Computed values

When LaPd4Ge2 in No. 136 is calculated with WC (remark: doubtful: it includes the strain energy of another functional's geometry), the formation enthalpy is -0.74 eV/atom.
When MoWB in No. 127 is calculated with r2SCAN meta-GGA, the formation enthalpy is -0.30 eV/atom.
When GaTaO4 in Pnc2 is calculated with LAK (remark: doubtful: it includes the strain energy of another functional's geometry), the formation enthalpy is -2.78 eV/atom.
We ran rev-vdW-DF2 on Mo4Se2STe5 in No. 8 and found that its formation enthalpy is -0.40 eV/atom.
When Pd6CuAl2 in No. 69 is calculated with PET-MAD-S 1.6 (machine-learned potential), the formation enthalpy is -0.61 eV/atom.
When CuSn2As3 in No. 9 is calculated with r2SCAN+D3(BJ), the formation enthalpy is -0.09 eV/atom.
We ran SevenNet-l3i5 (machine-learned potential) on BaSrLa2Al4O12 in I4/mmm and found that its formation enthalpy is -2.94 eV/atom.
When MoTe2 in P21/m is calculated with r2SCAN+SOC (remark: doubtful: it includes the strain energy of another functional's geometry), the formation enthalpy is -0.28 eV/atom. In experiments on it, the formation enthalpy is -84 kJ/mol (powder, 298.15 K, quoted from O'Hare and Hope).